Simulation summary

Compound, Space group, System, Functional, Result, measured
antiperovskite Sr₃GeO, Pnma, -, r2SCAN+rVV10, volume 25.4 Å³/atom, volume = 25.73 Å³/atom (diffraction)
La2TiVO6, P21/c, (211) surface, r2SCAN, surface energy 1.32 J/m2, -
MgBeSi₂As₄(102) surface, I-4, -, r2SCAN, surface energy 0.81 J/m2, -
NaOH·H₂O, P2₁/c, -, r2SCAN+rVV10, bulk modulus 27 GPa, -
bismuth ruthenium oxide (Bi₂₅RuO₄₀), R3, -, r2SCAN, volume 16.7 Å³/atom, -
1T-CrSe₂, -, -, r2SCAN+rVV10, magnetic moment 0.77 μB/atom, -
aluminum vanadium oxide (Al₂VO₄), P4₁22, (110) face, r2SCAN+U, ionization potential 3.84 eV, -
sodium mercury telluride (Na₂HgTe), Fm-3m, start: r²SCAN, G₀W₀@r2SCAN, least direct gap by G0W0 from r2SCAN 1.70 eV; excess of the least direct gap over the band gap by G0W0 from r2SCAN 0.00 eV, -
half-Heusler LiBeN, -, -, r2SCAN, magnetic moment 0.00 μB/atom, -
monoclinic GaAlO₃, C2/m, -, r2SCAN, formation energy -2.70 eV/atom, -
zinc beryllium sulfide (ZnBeS₂), Pmn2₁, -, r2SCAN, density 3.41 g/cm³; energy above competing phases 25 meV/atom; cohesive energy 3.87 eV/atom, -
BaZr₄NbRu₂Bi, P4/nmm, -, r2SCAN, shear modulus 34 GPa; Young's modulus 84 GPa, -
Ca₃Sc₈In₃Se₈S₈, R-3m, -, r2SCAN+rVV10, theoretical band gap 0.00 eV, -
SrMgSiO₄, Pnma, -, r2SCAN, volume 13.2 Å³/atom, -
SrSiO3, Pm-3m, "neutral Si vacancy, Si-rich", r2SCAN, formation energy 11.36 eV, -
magnesium cadmium sulfide (Mg₂CdS₃), P-3m1, "ion: Mn2+, site: Cd", "a hybrid's calculation of manganese's light (HSE06 ΔSCF on r2SCAN+U's structure, scaled to measurement)", energy of Mn²⁺'s emission 1.87 eV, -
titanium tungsten carbide (TiWC₂), P6₃/mmc, (10-13) face, r2SCAN, surface energy 3.15 J/m2, -
copper mercury iodide (Cu₃Hg₂I₇), C222₁, -, HSE06, theoretical band gap 1.54 eV, -
cesium lanthanum titanium oxide (CsLaTi₂O₆), Pm-3m, (110) face, r2SCAN+rVV10, surface energy 0.89 J/m2, -
nickel phosphide (NiP), P6₃/mmc, "(20-23) face, ISPIN = 1", r2SCAN, surface energy 1.06 J/m2, -
Rh-Pt compound RhPt₄, I4/m, -, r2SCAN, magnetic moment 0.47 μB/atom, -
Al₁₇P₁₈H₃(10-10) surface, R3m, -, r2SCAN, surface energy 0.85 J/m2, -
lanthanum titanium rhenium germanide (La₁₆Ti₁₅ReGe₁₆), I-42m, -, r2SCAN, volume 23.6 Å³/atom, -
sodium scandium selenide (NaSc₃₀Se₄₅), C2/m, -, r2SCAN, formation energy -1.92 eV/atom, -
samarium iron rhodium boride (Sm₂FeRh₅B₂), P4/mbm, -, r2SCAN, shear modulus 69 GPa; Young's modulus 184 GPa, -
HgSb₂O₆, P-31m, -, an optimally tuned hybrid with spin-orbit coupling, theoretical band gap 2.63 eV, -
potassium zirconium telluride (KZr₆Te₂), I4/mmm, -, "a search for other structures (r2SCAN+rVV10, from learned potentials' guesses)", height above the crystal of the lowest other structure that a search finds 29 meV per atom, -
6H-AlN, -, -, r2SCAN, formation energy -1.61 eV/atom, "AlN (hexagonal, P63mc): formation enthalpy = -1.648 eV/atom (298 K)"
cadmium nickel palladium oxide (CdNiPd₃O₈), R-3m, -, r2SCAN+U, largest atomic moment 1.70 μB; magnetisation 0.00 T; lead of parallel spins over the best other order -9 meV per magnetic atom, -
ZnSiSb₂, I-42d, -, HSE06, volume 27.6 Å³/atom, -
cadmium beryllium telluride (CdBeTe₂), Pna2₁, point defect Sb_Te, "the study of a defect (r2SCAN+rVV10, along one configuration coordinate)", room-temperature width of the acceptor's emission band 0.27 eV; defect's Huang-Rhys factor 8.2, -
Ti3Ga2B4, P-6m2, -, r2SCAN, shear modulus 99 GPa; Young's modulus 249 GPa, -